DFT results

BaCs2AsI (P63/mmc, no. 194); DFT-PBE; volume: 62.3 Å³ per atom
TlCd(NO2)3 (Cm); DFT (r2SCAN); volume: 15.1 Å³ per atom [experiment: TlCd(NO2)3 (R3): volume 14.07 Å³/atom (diffraction)]
Rb2CuSb (Cmcm); DFT-PBE; volume: 37.4 Å³ per atom
Co2NiSiS4 (I-42m, no. 121); DFT (r2SCAN); volume: 17.1 Å³ per atom
Mg2SrN2 (P-3m1, no. 164); HSEsol; volume: 14.0 Å³ per atom
Zn2As2O7 (C2/m, no. 12); DFT (r2SCAN); volume: 11.9 Å³ per atom [experiment: Zn2As2O7 (C2/c): volume 12.13 Å³/atom (240 K, diffraction)]
LiVSiO5 (P21/m); DFT (r2SCAN); volume: 11.2 Å³ per atom
perovskite NaSbO3 (Pnma); r2SCAN+rVV10; volume: 11.2 Å³ per atom [experiment: volume 11.21 Å³/atom (diffraction)]
Ir5OsBaP2 (P4/mmm, no. 123); DFT (r2SCAN); volume: 17.3 Å³ per atom
HfKO2F (P4/mmm, no. 123); hybrid DFT (HSE06); volume: 14.3 Å³ per atom
ReCl4 (P-1, no. 2); r2SCAN+rVV10; volume: 25.6 Å³ per atom
PtLa2N2 (I4/mmm, no. 139); hybrid DFT (HSE06); volume: 17.7 Å³ per atom
Zr2SrBaO6 (I-42m, no. 121); hybrid DFT (HSE06); volume: 14.3 Å³ per atom
NiNaF4 (P312, no. 149); r2SCAN+U; volume: 12.5 Å³ per atom
Ca2Zr5O12 (P-1); DFT (r2SCAN); volume: 12.7 Å³ per atom
VAgRb2Te4 (Fddd, no. 70); DFT-PBE; volume: 38.4 Å³ per atom
CuK2Sb (Cmcm, no. 63); r2SCAN+rVV10; volume: 31.7 Å³ per atom
NaNi2TeO6 (P1); r2SCAN+rVV10; volume: 10.6 Å³ per atom
PdNi4LaSb3 (Cmcm, no. 63), without spin polarization; DFT (r2SCAN); volume: 18.2 Å³ per atom
Co2NiMg2O5 (P-1, no. 2); r2SCAN+U; volume: 9.4 Å³ per atom
Ti3Zn2B5 (R-3m); DFT-PBE; volume: 10.6 Å³ per atom
MoFe3Sr4O12 (C2/m, no. 12); r2SCAN+U; volume: 12.3 Å³ per atom
Mg2CsF5 (Imma, no. 74); DFT (r2SCAN); volume: 16.0 Å³ per atom
AcNaSe2 (R-3m, no. 166); r2SCAN+rVV10; volume: 30.0 Å³ per atom